Formula; Space group; lab value; Functional; Remark; Result
MnGeTe3; R-3; -; DFT (PBE); -; "ρ 5.80 g/cm3; formation energy with respect to competing phases 54 meV per atom; cohesive energy of the solid 3.08 eV/atom; D(EF) 0.54 per eV per atom"
hafnium titanium carbide HfTi₈C; P6₃/mmc, hexagonal; -; r2SCAN meta-GGA; -; V/N 16.7 Å3/atom
rhombohedral BaTiO₃; -; BaTiO3 (tetragonal, P4mm): smallest direct gap = 3.13 eV (single crystal, 298 K, from k^2 extrapolation, optical absorption edge), density = 6000 kg/m³, or 6 g/cm³; r2SCANh; -; "calculated lowest direct bandgap 4.12 eV; ρ 5.99 g/cm3; formation energy with respect to competing phases -40 meV per atom"
PbAl2GeO6; R-3; -; r2SCAN+rVV10; -; E_f -2.46 eV/atom
vacancy-ordered double perovskite Cs₂PtI₆; -; volume = 40.73 Å³/atom (diffraction); r2SCAN+rVV10; -; V/N 40.4 Å3/atom
cesium chromium fluoride CsCr₂F₆; P2₁2₁2₁, orthorhombic; -; r2SCAN+rVV10; the magnetic order is undecided; "largest atomic magnetic moment 3.03 μ_B; μ0M 0.00 T; energy of the lowest non-ferromagnetic order relative to the ferromagnetic state -1 meV per magnetic atom"
Y₂Tl₃Pb₃ intermetallic; Pmmm, orthorhombic; -; r2SCAN meta-GGA; -; calculated band gap 0.00 eV
potassium iron fluoride KFeF₃; C2/m, monoclinic; KFeF3 (Pm-3m): volume = 13.98 Å³/atom (diffraction); r2SCAN meta-GGA; -; V/N 14.3 Å3/atom
cesium praseodymium silver telluride CsPr₂Ag₃Te₅; Cmcm, orthorhombic; -; r2SCAN+rVV10; -; K0 36 GPa
Hf₉Ge₅Te₇; P3m1, trigonal; -; r2SCAN+rVV10; -; E_f -0.83 eV/atom
yttrium silver selenide YAgSe₂; R3̄m, rhombohedral; -; HSEsol; -; V/N 23.3 Å3/atom
rubidium silver sulfide Rb₂Ag₄S₃; C2/m, monoclinic; -; HSE06 hybrid DFT; -; calculated band gap 0.94 eV
LuB₃O₆; C2, monoclinic; -; r2SCAN meta-GGA; -; E_f -2.91 eV/atom
Pt2RhGe; Fmmm; -; r2SCAN meta-GGA; -; magnetization M 0.00 μ_B/atom
calcium gold arsenide CaAuAs; P6₃/mmc, hexagonal; -; r2SCAN meta-GGA; -; "modulus of rigidity (G) 32 GPa; Young's modulus 83 GPa"
PoSe2; P-3m1; -; vdW-DF-cx; -; E_f -0.12 eV/atom